DFT results

BaAg$_2$Ga$_2$ in I4/mmm, tetragonal | r²SCAN-L | atomic volume 23.8 Å^3/atom
HfNbNiSi3 in Amm2 | DFT-HSE06 | atomic volume 15.2 Å^3/atom
B2NP in P-4m2, -2% biaxial strain in the (001) plane | DFT-r2SCAN | atomic volume 8.4 Å^3/atom
NbW$_2$S$_4$Te$_2$ in Cm, monoclinic | r²SCAN+D3(BJ) | atomic volume 20.8 Å^3/atom
CsNaS in P4/nmm, tetragonal | DFT (LDA) | atomic volume 27.7 Å^3/atom [observed: volume 30.43 Å³/atom (diffraction)]
InGa$_3$AlSb$_5$ in R3m, rhombohedral, +2% biaxial strain in the (0001) plane | DFT-r2SCAN | atomic volume 31.1 Å^3/atom
ordered Mg$_{0.5}$Cd$_{0.5}$S in Pm, monoclinic | DFT-PBEsol | atomic volume 25.2 Å^3/atom
InAl$_3$Sb$_2$P$_2$ in P3m1, trigonal | DFT (LDA) | atomic volume 25.4 Å^3/atom